Simulation summary

ordered AlSb$_{0.25}$P$_{0.75}$ [P$\bar{4}$3m] by DFT (PBEsol) (remark: without LO-TO splitting) → highest zone-center phonon frequency 405 cm-1
3R-MoS2 [R3m], +1% biaxial strain in the (0001) plane, other dimensions held by PBE+D3(BJ) (remark: without LO-TO splitting) → highest zone-center phonon frequency 458 cm-1; vs experiment: unstrained MoS2 (P63/mmc): highest zone-centre phonon 470 cm⁻¹ (300 K, infrared reflectivity)
BaCdOS [Cmcm] by MACE-MPA-0 (machine-learned potential) (remark: without LO-TO splitting) → highest zone-center phonon frequency 530 cm-1
KYAlTaO$_6$ [P4mm] by MACE-MPA-0 (machine-learned potential) (remark: without LO-TO splitting) → highest zone-center phonon frequency 779 cm-1
InBPAs [R3m] by DFT (LDA) (remark: without LO-TO splitting) → highest zone-center phonon frequency 849 cm-1
ZnTe [F-43m] by SevenNet-0 (machine-learned potential) (remark: without LO-TO splitting) → highest zone-center phonon frequency 156 cm-1; vs experiment: highest zone-centre phonon 177 cm⁻¹ (zinc blende, single crystal, 300 K, off-resonance Raman)
double perovskite Ba2ScTaO6 [Fm-3m] by DFT (PBEsol) (remark: without LO-TO splitting) → highest zone-center phonon frequency 813 cm-1
In3AlP2Bi2 [R3m] by DFT (PBEsol) (remark: without LO-TO splitting) → highest zone-center phonon frequency 306 cm-1
calcite-type magnesium carbonate by DFT (PBEsol) (remark: without LO-TO splitting) → highest zone-center phonon frequency 1448 cm-1; vs experiment: highest zone-centre phonon 1446 cm⁻¹ (single crystal, Raman)
CaPbZr$_2$O$_6$ [Amm2] by SevenNet-0 (machine-learned potential) (remark: without LO-TO splitting) → highest zone-center phonon frequency 742 cm-1
HfZrAlN$_3$ [P3m1] by SevenNet-l3i5 (machine-learned potential) (remark: without LO-TO splitting) → highest zone-center phonon frequency 694 cm-1
ordered Al$_{0.5}$In$_{0.5}$N [R$\bar{3}$m], +2.25% [0001] uniaxial strain, lateral dimensions fixed by DFT (LDA) (remark: without LO-TO splitting) → highest zone-center phonon frequency 599 cm-1
Ag$_2$CuIn [P3m1] by PET-MAD-S 1.6 (machine-learned potential) (remark: without LO-TO splitting) → highest zone-center phonon frequency 221 cm-1
ScGaSb$_2$ [P3m1], constrained to the AlGaSb$_2$ lattice by DFT (PBEsol) (remark: without LO-TO splitting) → highest zone-center phonon frequency 259 cm-1
alarsite (aluminum arsenate) by PBE+D3(BJ) (remark: without LO-TO splitting) → highest zone-center phonon frequency 944 cm-1
Mn2SeTe [P-6m2] by SevenNet-l3i5 (machine-learned potential) (remark: without LO-TO splitting) → highest zone-center phonon frequency 165 cm-1
Zr$_3$Ag [Pm$\bar{3}$m], (001) plane strained biaxially by -1.5%, remaining dimensions unchanged by MACE-MPA-0 (machine-learned potential) (remark: without LO-TO splitting) → highest zone-center phonon frequency 191 cm-1
LaBi [Fm-3m] by DFT (PBE) (remark: without LO-TO splitting) → highest zone-center phonon frequency 106 cm-1
CdNiTe$_2$ [R$\bar{3}$m] by PET-OMat-S (machine-learned potential) (remark: without LO-TO splitting) → highest zone-center phonon frequency 181 cm-1
ordered Mg$_{0.5}$Zn$_{0.5}$Se [R3m] by DFT (PBEsol) (remark: without LO-TO splitting) → highest zone-center phonon frequency 293 cm-1
ordered NiGe$_{0.5}$Si$_{0.5}$ [Pmm2] by MACE-MPA-0 (machine-learned potential) (remark: doubtful; without LO-TO splitting) → highest zone-center phonon frequency 343 cm-1
ordered Ge$_{0.25}$Si$_{0.75}$ [P3m1], (0001) plane strained biaxially by +2.4%, remaining dimensions unchanged by PET-OMat-S (machine-learned potential) (remark: without LO-TO splitting) → highest zone-center phonon frequency 455 cm-1; vs experiment: Ge0.25Si0.75 (diamond-type random alloy, Fd-3m): highest zone-centre phonon 502 cm⁻¹ (film, 300 K, Raman scattering)
WMoN2 [Pmm2] by SevenNet-l3i5 (machine-learned potential) (remark: without LO-TO splitting) → highest zone-center phonon frequency 524 cm-1
tantalum phosphide [P$\bar{6}$m2], under biaxial strain of -1.2% in the (0001) plane by DFT (LDA) (remark: without LO-TO splitting) → highest zone-center phonon frequency 373 cm-1; vs experiment: unstrained TaP (non-centrosymmetric body-centred tetragonal (NbAs type), I41md): highest zone-centre phonon 410.9 cm⁻¹ (single crystal, 300 K, polarized micro-Raman)
L12 Fe$_3$Pt by SevenNet-0 (machine-learned potential) (remark: without LO-TO splitting) → highest zone-center phonon frequency 220 cm-1
AlCu [P4/mmm], under biaxial strain of +0.75% in the (001) plane by MACE-MPA-0 (machine-learned potential) (remark: without LO-TO splitting) → highest zone-center phonon frequency 241 cm-1
half-Heusler TaFeSb [F-43m], +1.5% uniaxial strain along [110] by DFT (PBE) (remark: without LO-TO splitting) → highest zone-center phonon frequency 268 cm-1
Nb2TiRe [P2/m], +2.4% biaxial strain in the (001) plane, other dimensions held by PET-OMAD-S (machine-learned potential) (remark: without LO-TO splitting) → highest zone-center phonon frequency 229 cm-1
CsCl-type cobalt monosilicide by SevenNet-0 (machine-learned potential) (remark: without LO-TO splitting) → highest zone-center phonon frequency 264 cm-1; vs experiment: CoSi (B20 cubic, P213): highest zone-centre phonon 423.4 cm⁻¹ (single crystal, 40 K, inelastic neutron scattering)
Mo2CoPdSi2 [R-3m] by DFT (LDA) (remark: without LO-TO splitting) → highest zone-center phonon frequency 326 cm-1
HfSiS [P4/nmm] by PET-MAD-S 1.6 (machine-learned potential) (remark: without LO-TO splitting) → highest zone-center phonon frequency 357 cm-1
TaWS$_4$, 2D sheet, uniaxial ΔL/L$_0$ = -0.75% along the in-plane direction orthogonal to a shortest lattice vector by MACE-MPA-0 (machine-learned potential) (remark: without LO-TO splitting) → highest zone-center phonon frequency 384 cm-1